Calculated properties

At the DFT (r2SCAN) level, SiSn in Fm-3m shows a volume of 22 Å³/atom.

At the PET-OMAD-S (machine-learned potential) level, MgZn3O4 in Pm shows a volume of 12 Å³/atom.

At the vdW-DF-C09 level, In4Te2SeS in P3m1 (+0.75% biaxial strain in the (0001) plane) shows a volume of 32 Å³/atom.

At the rigid-ion Morse (force field) level, pyrophanite (manganese metatitanate) shows a volume of 11 Å³/atom. Experiment gives it a volume of 10.89 Å³/atom (diffraction).